Relaxed structures from a DFT study of Ga on Ta's site in SrBi2Ta2O9 (Cmc21)

They can include metastable forms and reference structures, such as a clean host or a free molecule. Learned potentials proposed many of the starting structures, and made any amorphous part.

A periodic cell (Bi36GaO162Sr18Ta35, charge -2), relaxed in r2SCAN:
252
Lattice="12.5713 8.3291 0 12.5713 -8.3291 0 0 0 -16.6749" pbc="T T T"
Bi 7.528 -1.208 -16.298
Bi 17.606 -1.22 -16.297
Bi 20.134 1.566 -16.269
Bi 7.501 4.305 -16.301
Bi 17.596 4.344 -16.292
Bi 4.884 1.553 -16.133
O 10.444 -2.682 -15.528
O 14.691 -2.685 -15.509
O 2.119 0.067 -15.48
O 22.996 0.086 -15.531
O 14.69 2.848 -15.509
O 10.461 2.862 -15.52
O 10.864 -5.481 -15.393
O 14.28 -5.493 -15.399
O 10.886 0.059 -15.391
O 14.257 0.057 -15.396
O 10.886 5.616 -15.388
O 14.262 5.59 -15.399
O 6.293 -2.684 -15.102
O 18.84 -2.676 -15.121
O 6.257 0.08 -15.079
O 18.869 0.098 -15.104
O 6.274 2.861 -15.078
O 18.845 2.874 -15.102
O 12.515 -7.167 -14.065
O 12.571 -1.649 -14.074
O 8.63 -0.986 -14.092
O 16.515 -0.98 -14.108
O 3.979 1.806 -14.096
O 21.196 1.805 -14.131
O 12.573 3.91 -14.076
O 8.628 4.547 -14.096
O 16.519 4.549 -14.102
Ta 10.502 -6.935 -14
Ga 14.662 -6.902 -14.007
Sr 12.599 -4.199 -13.976
Ta 10.476 -1.378 -14.005
Ta 14.67 -1.375 -14.002
Sr 12.572 1.403 -13.982
Ta 10.48 4.187 -14.006
Ta 14.669 4.184 -14.005
Sr 12.62 7 -13.984
Bi 17.492 -4.448 -13.511
Bi 7.551 -4.349 -13.516
Bi 5.023 -1.551 -13.51
Bi 20.092 -1.602 -13.514
Bi 7.532 1.212 -13.518
Bi 17.598 1.208 -13.522
O 10.442 -2.856 -12.736
O 14.703 -2.822 -12.706
O 2.086 -0.054 -12.698
O 22.993 -0.091 -12.737
O 10.455 2.696 -12.74
O 14.689 2.701 -12.734
O 10.845 -5.603 -12.601
O 14.266 -5.569 -12.613
O 10.887 -0.055 -12.614
O 14.253 -0.04 -12.623
O 10.884 5.499 -12.615
O 14.267 5.497 -12.617
O 6.301 -2.866 -12.319
O 18.827 -2.87 -12.296
O 6.277 -0.098 -12.31
O 18.866 -0.093 -12.327
O 6.283 2.671 -12.306
O 18.845 2.681 -12.325
Sr 12.613 -6.952 -11.267
O 16.53 -4.568 -11.284
O 8.613 -4.549 -11.311
Ta 14.663 -4.236 -11.269
O 12.552 -3.912 -11.287
O 3.961 -1.776 -11.326
O 21.195 -1.8 -11.316
Ta 2.114 -1.34 -11.288
O 8.63 0.998 -11.326
O 16.517 0.997 -11.334
O 12.571 1.646 -11.295
O 12.556 7.177 -11.279
Ta 10.469 -4.178 -11.223
Sr 12.585 -1.408 -11.204
Ta 10.478 1.379 -11.228
Ta 14.671 1.377 -11.229
Sr 12.584 4.173 -11.2
Ta 10.47 6.929 -11.229
Bi 17.61 -1.231 -10.756
Bi 7.518 4.337 -10.764
Bi 7.549 -1.215 -10.74
Bi 5.021 1.55 -10.738
Bi 20.108 1.564 -10.738
Bi 17.598 4.354 -10.746
O 10.443 -2.691 -9.955
O 23.012 0.077 -9.957
O 14.696 2.847 -9.952
O 10.451 2.855 -9.956
O 14.662 -2.71 -9.943
O 2.115 0.056 -9.911
O 10.879 -5.498 -9.833
O 14.256 -5.509 -9.823
O 10.882 0.056 -9.835
O 14.265 0.051 -9.843
O 10.867 5.602 -9.832
O 14.273 5.598 -9.846
O 18.873 0.082 -9.55
O 6.303 -2.685 -9.543
O 18.835 -2.695 -9.535
O 6.274 0.084 -9.54
O 6.292 2.857 -9.539
O 18.839 2.867 -9.546
O 12.566 -7.192 -8.514
Ta 10.48 -6.928 -8.454
O 12.564 -1.63 -8.512
Ta 14.676 -1.393 -8.469
O 8.626 -0.994 -8.544
O 16.522 -1.007 -8.549
O 3.944 1.776 -8.532
O 21.198 1.779 -8.549
O 12.569 3.92 -8.522
Ta 14.672 4.205 -8.472
O 8.621 4.548 -8.529
O 16.53 4.553 -8.542
Sr 12.588 6.947 -8.45
Ta 14.665 -6.928 -8.447
Sr 12.58 -4.149 -8.436
Ta 10.475 -1.372 -8.447
Sr 12.585 1.402 -8.424
Ta 10.468 4.181 -8.448
Bi 7.541 -4.348 -7.962
Bi 17.599 -4.347 -7.969
Bi 5.036 -1.572 -7.956
Bi 20.114 -1.578 -7.962
Bi 7.541 1.21 -7.964
Bi 17.598 1.198 -7.963
O 10.452 -2.857 -7.181
O 14.686 -2.85 -7.165
O 23.026 -0.08 -7.179
O 10.457 2.694 -7.179
O 14.679 2.711 -7.179
O 10.88 -5.608 -7.056
O 14.255 -5.603 -7.052
O 2.112 -0.063 -7.149
O 10.875 -0.053 -7.053
O 14.271 -0.051 -7.067
O 10.882 5.497 -7.055
O 14.27 5.508 -7.06
O 6.303 -2.872 -6.764
O 18.838 -2.873 -6.764
O 6.269 -0.091 -6.766
O 18.874 -0.1 -6.769
O 6.299 2.684 -6.767
O 18.845 2.675 -6.77
O 8.628 -4.556 -5.769
O 16.515 -4.553 -5.771
O 3.947 -1.776 -5.767
O 21.2 -1.776 -5.771
O 8.623 1.006 -5.769
O 16.526 1.008 -5.777
Ta 10.477 -4.176 -5.67
Ta 14.668 -4.177 -5.669
O 12.569 -3.913 -5.74
Sr 12.586 -1.389 -5.65
Ta 10.472 1.379 -5.67
Ta 14.675 1.381 -5.68
O 12.569 1.631 -5.742
Sr 12.584 4.152 -5.652
Ta 10.477 6.93 -5.671
Ta 14.669 6.93 -5.667
O 12.572 7.186 -5.739
Sr 12.572 -6.953 -5.647
Bi 7.54 -1.201 -5.165
Bi 17.6 -1.207 -5.175
Bi 5.027 1.566 -5.181
Bi 20.115 1.567 -5.182
Bi 7.534 4.34 -5.177
Bi 17.598 4.341 -5.175
O 10.458 -2.693 -4.406
O 14.688 -2.704 -4.392
O 2.114 0.069 -4.384
O 23.029 0.084 -4.405
O 10.459 2.859 -4.402
O 14.68 2.85 -4.396
O 10.883 -5.495 -4.274
O 14.262 -5.502 -4.279
O 10.879 0.059 -4.277
O 14.275 0.053 -4.286
O 10.881 5.61 -4.275
O 14.265 5.602 -4.279
O 6.295 -2.679 -3.985
O 18.845 -2.674 -3.991
O 6.26 0.101 -3.986
O 18.873 0.099 -3.989
O 6.29 2.872 -3.991
O 18.847 2.871 -3.99
O 12.573 -7.19 -2.966
O 12.573 -1.629 -2.968
O 8.628 -1.013 -3.001
O 16.522 -1.002 -2.99
O 3.943 1.772 -3.001
O 21.203 1.778 -2.993
O 12.57 3.916 -2.959
O 16.525 4.537 -2.998
O 8.627 4.551 -2.99
Ta 10.481 -6.928 -2.883
Ta 14.666 -6.927 -2.884
Sr 12.58 -4.147 -2.857
Ta 10.473 -1.373 -2.893
Ta 14.674 -1.383 -2.88
Sr 12.585 1.398 -2.875
Ta 10.476 4.179 -2.889
Ta 14.672 4.19 -2.876
Sr 12.584 6.949 -2.85
Bi 17.586 -4.363 -2.368
Bi 7.543 -4.344 -2.395
Bi 5.027 -1.561 -2.385
Bi 20.114 -1.573 -2.395
Bi 7.513 1.234 -2.367
Bi 17.604 1.212 -2.395
O 10.459 -2.86 -1.631
O 14.681 -2.843 -1.612
O 2.118 -0.071 -1.61
O 23.024 -0.093 -1.633
O 10.45 2.692 -1.625
O 14.687 2.699 -1.615
O 10.887 -5.615 -1.49
O 14.27 -5.597 -1.506
O 10.878 -0.057 -1.496
O 14.265 -0.048 -1.501
O 10.884 5.491 -1.496
O 14.281 5.502 -1.501
O 6.294 -2.883 -1.203
O 18.834 -2.868 -1.205
O 6.289 -0.136 -1.22
O 18.867 -0.104 -1.212
O 6.293 2.693 -1.195
O 18.846 2.678 -1.208
O 8.625 -4.551 -0.219
O 16.528 -4.545 -0.195
O 12.567 -3.91 -0.183
O 3.958 -1.767 -0.198
O 21.201 -1.791 -0.225
O 8.627 1.004 -0.197
O 16.518 1.008 -0.214
O 12.571 1.641 -0.187
O 12.571 7.191 -0.18
Ta 10.476 -4.175 -0.108
Ta 14.665 -4.205 -0.065
Sr 12.58 -1.4 -0.087
Ta 2.111 -1.35 -0.057
Ta 10.478 1.379 -0.109
Ta 14.67 1.377 -0.11
Sr 12.586 4.166 -0.088
Ta 10.471 6.93 -0.109
Sr 12.608 -6.944 -0.028

A periodic cell (Bi36GaO162Sr18Ta35), relaxed in r2SCAN with forces of up to 0.14 eV/Å left:
252
Lattice="12.5713 8.3291 0 12.5713 -8.3291 0 0 0 -16.6749" pbc="T T T"
Bi 5.074 1.553 -16.499
Bi 7.538 -1.199 -16.28
Bi 17.589 -1.181 -16.294
Bi 20.113 1.578 -16.304
Bi 7.501 4.357 -16.254
Bi 17.598 4.353 -16.317
O 10.454 -2.696 -15.524
O 14.714 -2.728 -15.494
O 2.219 0.053 -15.545
O 23.012 0.079 -15.526
O 14.685 2.848 -15.518
O 10.447 2.851 -15.52
O 10.864 -5.499 -15.397
O 14.325 -5.547 -15.41
O 10.888 0.048 -15.398
O 14.27 0.046 -15.402
O 10.869 5.602 -15.398
O 14.269 5.595 -15.403
O 6.295 -2.68 -15.111
O 18.825 -2.66 -15.077
O 6.243 0.125 -15.139
O 18.873 0.112 -15.104
O 6.15 2.856 -15.098
O 18.843 2.884 -15.11
O 12.541 -7.172 -14.062
O 12.588 -1.656 -14.084
O 8.629 -1.004 -14.125
O 16.525 -0.977 -14.117
Ga 1.878 1.235 -14.147
O 21.183 1.783 -14.112
O 12.563 3.917 -14.089
O 8.61 4.543 -14.111
O 16.516 4.558 -14.106
Sr 12.636 -4.193 -14.013
Ta 10.48 -1.378 -14.014
Ta 14.677 -1.375 -14.011
Sr 12.576 1.4 -13.988
Ta 23.029 1.396 -14.015
Ta 10.466 4.175 -14.008
Ta 14.663 4.177 -14.008
Sr 12.564 6.936 -13.98
Bi 7.52 -4.324 -13.543
Bi 17.561 -4.228 -13.467
Bi 4.992 -1.583 -13.52
Bi 20.122 -1.53 -13.501
Bi 7.493 1.248 -13.545
Bi 17.597 1.229 -13.519
O 3.293 2.178 -13.206
O 2.01 -0.152 -12.774
O 22.993 -0.094 -12.755
O 14.689 2.679 -12.754
O 10.492 -2.86 -12.736
O 14.76 -2.824 -12.707
O 10.456 2.693 -12.746
O 10.858 -5.619 -12.617
O 14.577 -5.604 -12.616
O 10.885 -0.062 -12.621
O 14.261 -0.058 -12.615
O 10.863 5.495 -12.619
O 14.248 5.458 -12.603
O 6.229 -0.061 -12.352
O 6.241 2.701 -12.354
O 6.287 -2.859 -12.337
O 18.843 -2.829 -12.305
O 18.875 -0.072 -12.322
O 18.849 2.7 -12.326
O 12.681 -4.033 -11.419
O 3.948 -1.777 -11.364
O 8.616 1.009 -11.356
O 8.637 -4.518 -11.304
O 21.182 -1.771 -11.325
Ta 2.098 -1.354 -11.294
O 16.518 1.008 -11.33
O 12.567 1.636 -11.304
O 12.539 7.176 -11.269
Sr 12.64 -6.937 -11.245
O 16.59 -4.422 -11.205
Ta 10.476 -4.195 -11.249
Ta 14.731 -4.09 -11.15
Sr 12.575 -1.408 -11.213
Ta 23.042 -1.39 -11.228
Ta 10.465 1.375 -11.238
Ta 14.667 1.38 -11.232
Sr 12.566 4.164 -11.197
Bi 7.523 -1.185 -10.767
Bi 17.602 -1.189 -10.73
Bi 4.998 1.607 -10.745
Bi 20.111 1.576 -10.733
Bi 7.554 4.366 -10.716
Bi 17.591 4.351 -10.74
O 10.577 -2.721 -9.972
O 2.127 0.098 -9.971
O 23.013 0.094 -9.969
O 10.442 2.848 -9.958
O 14.685 2.86 -9.965
O 10.92 -5.493 -9.853
O 14.664 -2.642 -9.928
O 10.88 0.05 -9.85
O 14.308 -5.468 -9.819
O 14.265 0.067 -9.828
O 10.844 5.604 -9.837
O 14.267 5.612 -9.844
O 6.292 -2.666 -9.559
O 6.261 0.107 -9.561
O 18.847 -2.663 -9.531
O 18.878 0.112 -9.54
O 6.312 2.878 -9.537
O 18.847 2.887 -9.545
O 8.637 -1.03 -8.595
O 21.214 1.807 -8.567
O 12.582 -7.18 -8.537
Ta 10.491 -6.916 -8.463
Ta 14.681 -6.924 -8.451
O 12.584 -1.612 -8.491
Ta 10.487 -1.378 -8.459
O 16.522 -0.977 -8.53
O 3.959 1.779 -8.516
O 12.558 3.928 -8.53
Ta 10.468 4.18 -8.451
Ta 14.668 4.205 -8.474
O 8.613 4.551 -8.547
O 16.526 4.554 -8.549
Sr 12.576 -4.142 -8.409
Ta 14.67 -1.328 -8.406
Sr 12.566 1.415 -8.427
Sr 12.58 6.952 -8.449
Bi 7.551 -4.324 -7.97
Bi 17.606 -4.331 -7.967
Bi 5.026 -1.556 -7.973
Bi 7.533 1.223 -7.982
Bi 17.599 1.236 -7.956
Bi 20.116 -1.547 -7.95
O 10.454 -2.858 -7.188
O 14.699 -2.839 -7.17
O 2.118 -0.077 -7.185
O 23.033 -0.069 -7.191
O 10.452 2.697 -7.181
O 14.672 2.712 -7.182
O 10.888 -5.6 -7.062
O 14.266 -5.601 -7.055
O 10.866 -0.056 -7.065
O 10.869 5.501 -7.062
O 14.265 5.506 -7.062
O 14.258 -0.027 -7.04
O 6.299 -2.858 -6.776
O 18.846 -2.858 -6.76
O 6.275 -0.09 -6.78
O 18.872 -0.076 -6.765
O 6.308 2.689 -6.772
O 18.852 2.698 -6.771
O 8.627 -4.547 -5.774
O 16.527 -4.548 -5.76
O 3.949 -1.774 -5.774
O 21.198 -1.764 -5.772
O 8.62 1 -5.769
O 16.523 1.021 -5.775
Ta 10.474 -4.173 -5.671
Ta 14.677 -4.175 -5.668
O 12.574 -3.909 -5.742
Ta 10.467 1.378 -5.673
Ta 14.674 1.405 -5.659
O 12.566 1.639 -5.729
Sr 12.575 4.162 -5.656
Ta 10.479 6.936 -5.677
Ta 14.672 6.932 -5.676
O 12.57 7.189 -5.745
Sr 12.576 -6.949 -5.649
Sr 12.574 -1.384 -5.632
Bi 7.542 -1.214 -5.207
Bi 17.603 -1.197 -5.184
Bi 5.039 1.579 -5.188
Bi 20.118 1.574 -5.182
Bi 17.603 4.343 -5.2
Bi 7.552 4.352 -5.188
O 10.449 -2.69 -4.405
O 14.69 -2.698 -4.394
O 2.121 0.091 -4.417
O 23.025 0.086 -4.406
O 10.44 2.859 -4.404
O 14.692 2.875 -4.398
O 10.879 -5.494 -4.28
O 14.27 -5.497 -4.282
O 10.867 0.058 -4.278
O 14.285 0.065 -4.277
O 10.874 5.611 -4.284
O 14.268 5.616 -4.279
O 6.301 -2.683 -4.003
O 18.849 -2.674 -3.989
O 6.285 0.096 -4.003
O 18.876 0.099 -3.987
O 6.313 2.875 -3.993
O 18.841 2.874 -3.992
O 12.57 -7.19 -2.968
O 12.568 -1.624 -2.972
O 8.62 -0.987 -2.98
O 16.529 -1.012 -2.979
O 3.953 1.782 -2.974
O 21.197 1.782 -2.993
O 12.57 3.917 -2.974
O 8.626 4.557 -2.99
O 16.52 4.575 -2.987
Ta 10.474 -6.926 -2.894
Ta 14.674 -6.93 -2.894
Sr 12.584 -4.151 -2.861
Ta 10.475 -1.373 -2.89
Ta 14.677 -1.385 -2.877
Sr 12.577 1.395 -2.872
Ta 10.475 4.178 -2.895
Ta 14.667 4.193 -2.882
Sr 12.574 6.953 -2.868
Bi 7.565 1.194 -2.456
Bi 7.545 -4.335 -2.413
Bi 17.588 -4.303 -2.437
Bi 5.01 -1.586 -2.422
Bi 20.119 -1.57 -2.396
Bi 17.604 1.212 -2.41
O 10.469 -2.859 -1.626
O 14.666 -2.847 -1.608
O 2.117 -0.096 -1.648
O 23.018 -0.085 -1.625
O 10.459 2.694 -1.626
O 14.693 2.698 -1.626
O 10.88 -5.609 -1.5
O 14.255 -5.611 -1.514
O 10.879 -0.058 -1.499
O 14.266 -0.05 -1.502
O 10.884 5.5 -1.503
O 14.249 5.493 -1.501
O 6.305 -2.853 -1.224
O 18.84 -2.876 -1.211
O 18.876 -0.086 -1.207
O 6.243 -0.04 -1.212
O 6.295 2.673 -1.244
O 18.84 2.694 -1.215
O 16.532 -4.558 -0.297
O 3.954 -1.804 -0.257
O 8.623 -4.544 -0.219
O 12.579 -3.936 -0.162
O 21.195 -1.812 -0.203
O 8.625 1.001 -0.223
O 16.522 1.001 -0.21
O 12.572 1.636 -0.186
O 12.574 7.193 -0.171
Sr 12.574 -6.947 -0.098
Ta 10.473 -4.179 -0.111
Ta 14.681 -4.232 -0.078
Ta 2.11 -1.389 -0.102
Sr 12.589 -1.412 -0.094
Ta 10.474 1.374 -0.114
Ta 14.669 1.378 -0.116
Sr 12.572 4.154 -0.088
Ta 10.472 6.922 -0.115

A periodic cell (Bi36GaO162Sr18Ta35, charge +2), relaxed in r2SCAN:
252
Lattice="12.5713 8.3291 0 12.5713 -8.3291 0 0 0 -16.6749" pbc="T T T"
Bi 5.129 1.51 -16.504
Bi 7.554 -1.222 -16.277
Bi 17.567 -1.149 -16.318
Bi 20.114 1.584 -16.305
Bi 7.554 4.355 -16.294
Bi 17.605 4.367 -16.275
O 10.468 -2.707 -15.491
O 22.995 0.068 -15.491
O 10.476 2.84 -15.502
O 14.4 -5.564 -15.397
O 10.867 -5.525 -15.381
O 14.715 -2.742 -15.45
O 10.917 0.043 -15.396
O 14.265 0.017 -15.406
O 14.706 2.796 -15.434
O 10.87 5.588 -15.4
O 14.289 5.553 -15.426
O 2.168 0.012 -15.3
O 6.332 -2.689 -15.08
O 18.813 -2.716 -15.058
O 6.277 0.134 -15.141
O 18.898 0.066 -15.092
O 6.217 2.871 -15.102
O 18.833 2.869 -15.095
Ga 14.333 -6.89 -14.051
O 8.643 -0.966 -14.138
O 16.541 -0.999 -14.126
O 21.155 1.778 -14.09
O 12.585 3.941 -14.052
O 8.622 4.526 -14.122
O 16.544 4.536 -14.098
O 12.505 -7.253 -13.98
Sr 12.575 -4.159 -14.003
O 12.591 -1.655 -14.034
Ta 10.497 -1.372 -14.002
Ta 14.692 -1.379 -13.992
Sr 12.591 1.405 -13.989
Ta 22.994 1.399 -13.992
Ta 10.47 4.162 -14.013
Ta 14.691 4.181 -14.008
Sr 12.533 6.906 -14.037
Bi 17.682 -4.189 -13.606
Bi 7.556 1.187 -13.552
Bi 7.52 -4.329 -13.526
Bi 4.997 -1.561 -13.454
Bi 20.109 -1.516 -13.54
Bi 17.61 1.212 -13.507
O 14.309 -5.541 -12.683
O 10.441 -2.841 -12.712
O 14.779 -2.795 -12.65
O 22.937 -0.08 -12.711
O 10.489 2.701 -12.727
O 14.299 5.604 -12.687
O 10.834 -5.594 -12.609
O 10.891 -0.049 -12.614
O 14.294 -0.007 -12.639
O 2.489 0.241 -12.559
O 14.687 2.782 -12.643
O 10.861 5.506 -12.612
O 3.832 0.701 -12.502
O 18.873 -2.891 -12.358
O 6.331 -0.133 -12.365
O 6.162 2.581 -12.384
O 6.305 -2.873 -12.287
O 18.893 -0.091 -12.317
O 18.834 2.692 -12.308
O 12.663 7.263 -11.455
O 8.614 -4.534 -11.261
Ta 14.646 -4.243 -11.269
O 12.59 -3.932 -11.316
O 3.933 -1.828 -11.338
O 8.633 1.013 -11.349
O 16.538 0.991 -11.318
O 12.594 1.614 -11.275
Sr 12.575 4.109 -11.253
Sr 12.555 -6.918 -11.231
Ta 10.455 -4.173 -11.22
O 21.212 -1.775 -11.231
Sr 12.596 -1.406 -11.203
Ta 10.477 1.369 -11.224
Ta 14.681 1.373 -11.214
Ta 14.644 6.846 -11.152
Ta 10.483 6.925 -11.233
O 16.524 -4.704 -11.147
Bi 7.518 -1.206 -10.762
Bi 17.579 -1.176 -10.687
Bi 20.107 1.584 -10.738
Bi 5.034 1.715 -10.725
Bi 17.604 4.337 -10.727
Bi 7.643 4.412 -10.668
O 10.482 2.869 -9.969
O 14.207 -5.545 -9.858
O 14.674 -2.759 -9.906
O 10.492 -2.701 -9.935
O 2.073 -0.007 -9.896
O 23.141 0.066 -9.94
O 14.709 2.814 -9.884
O 10.992 5.62 -9.857
O 14.233 5.553 -9.852
O 10.897 -5.505 -9.828
O 14.292 0.025 -9.85
O 10.871 0.052 -9.829
O 6.197 0.166 -9.65
O 6.29 -2.659 -9.526
O 18.879 -2.648 -9.527
O 18.869 0.122 -9.523
O 6.338 2.93 -9.54
O 18.846 2.877 -9.515
O 3.953 1.719 -8.816
O 16.541 -1.024 -8.574
O 8.685 4.605 -8.624
O 12.625 -7.179 -8.454
Ta 14.627 -6.935 -8.462
O 12.588 -1.609 -8.489
Ta 14.679 -1.4 -8.458
O 8.615 -0.996 -8.53
O 21.201 1.738 -8.543
O 12.595 3.894 -8.489
O 16.514 4.583 -8.532
Ta 10.464 -6.921 -8.444
Sr 12.59 -4.136 -8.428
Ta 10.461 -1.37 -8.442
Sr 12.597 1.36 -8.421
Ta 14.683 4.137 -8.394
Ta 10.539 4.179 -8.45
Sr 12.574 6.968 -8.384
Bi 7.533 -4.313 -7.953
Bi 17.642 -4.255 -7.935
Bi 4.986 -1.582 -7.936
Bi 20.14 -1.502 -7.941
Bi 7.552 1.22 -7.916
Bi 17.612 1.236 -7.932
O 10.471 -2.847 -7.162
O 23.048 -0.076 -7.171
O 10.456 2.712 -7.184
O 10.884 -5.608 -7.058
O 14.395 -5.584 -7.08
O 14.706 -2.817 -7.115
O 2.19 -0.031 -7.122
O 10.879 -0.048 -7.052
O 14.322 -0.028 -7.065
O 14.736 2.733 -7.098
O 10.897 5.505 -7.053
O 14.267 5.529 -7.071
O 6.293 -2.871 -6.756
O 18.885 -2.855 -6.774
O 6.27 -0.102 -6.779
O 6.288 2.677 -6.778
O 18.853 2.694 -6.751
O 18.88 -0.079 -6.747
O 8.636 -4.545 -5.753
O 3.957 -1.8 -5.768
O 8.63 1.034 -5.809
O 16.571 -4.493 -5.728
Ta 10.485 -4.177 -5.665
O 12.601 -3.954 -5.745
O 21.218 -1.766 -5.748
Ta 2.109 -1.396 -5.65
Sr 12.594 -1.406 -5.66
O 16.549 1.008 -5.702
Ta 10.494 1.379 -5.669
O 12.582 1.63 -5.745
Ta 10.495 6.936 -5.654
O 12.601 7.213 -5.74
Sr 12.595 -6.923 -5.638
Ta 14.711 -4.167 -5.649
Ta 14.693 1.354 -5.622
Sr 12.599 4.148 -5.622
Bi 7.535 -1.235 -5.193
Bi 17.603 -1.187 -5.151
Bi 5.052 1.594 -5.153
Bi 20.134 1.584 -5.161
Bi 17.593 4.332 -5.17
Bi 7.592 4.368 -5.143
O 10.479 -2.702 -4.386
O 23.044 0.085 -4.386
O 10.485 2.866 -4.396
O 10.888 -5.498 -4.271
O 14.309 -5.532 -4.289
O 14.686 -2.735 -4.334
O 2.14 0.027 -4.311
O 14.269 0.019 -4.278
O 10.866 0.062 -4.274
O 14.683 2.816 -4.324
O 10.918 5.615 -4.272
O 14.277 5.581 -4.288
O 6.301 -2.681 -3.99
O 18.878 -2.656 -3.979
O 6.3 0.101 -3.997
O 18.886 0.105 -3.96
O 6.341 2.876 -3.973
O 18.848 2.872 -3.965
O 12.574 -1.623 -2.955
O 8.635 -0.994 -2.964
O 16.53 -1.014 -2.977
O 21.207 1.79 -2.979
O 8.649 4.566 -3.006
O 16.541 4.586 -2.976
O 12.581 -7.174 -2.94
Ta 10.486 -6.92 -2.885
Ta 14.694 -6.915 -2.865
Sr 12.593 -4.15 -2.866
Ta 10.494 -1.377 -2.883
Ta 14.679 -1.386 -2.856
Sr 12.594 1.406 -2.866
O 3.974 1.778 -2.932
O 12.592 3.935 -2.914
Ta 10.5 4.184 -2.88
Ta 14.682 4.211 -2.842
Sr 12.607 6.966 -2.838
Bi 7.548 -4.326 -2.393
Bi 17.613 -4.294 -2.408
Bi 5 -1.595 -2.401
Bi 20.124 -1.536 -2.396
Bi 7.597 1.186 -2.447
Bi 17.614 1.238 -2.41
O 10.489 -2.85 -1.594
O 23.028 -0.072 -1.599
O 10.471 2.706 -1.61
O 10.886 -5.598 -1.489
O 14.266 -5.56 -1.514
O 14.657 -2.809 -1.546
O 2.105 0.01 -1.498
O 10.902 -0.049 -1.496
O 14.276 -0.02 -1.508
O 14.731 2.748 -1.544
O 10.882 5.518 -1.493
O 14.308 5.559 -1.497
O 18.869 -2.864 -1.206
O 6.308 -2.836 -1.203
O 18.88 -0.067 -1.201
O 6.255 -0.026 -1.202
O 6.329 2.683 -1.226
O 18.841 2.706 -1.198
O 16.552 -4.513 -0.285
O 8.63 -4.546 -0.193
O 21.189 -1.802 -0.16
O 3.969 -1.719 -0.196
O 8.647 0.999 -0.211
O 16.532 0.96 -0.171
O 12.599 1.647 -0.172
Sr 12.576 -6.936 -0.1
Ta 10.483 -4.182 -0.099
Ta 14.704 -4.211 -0.072
O 12.589 -3.96 -0.107
Sr 12.598 -1.425 -0.089
Ta 10.492 1.366 -0.111
Ta 14.672 1.369 -0.094
Sr 12.597 4.171 -0.096
Ta 10.467 6.932 -0.103
O 12.582 7.202 -0.118
Ta 2.127 -1.325 -0.009
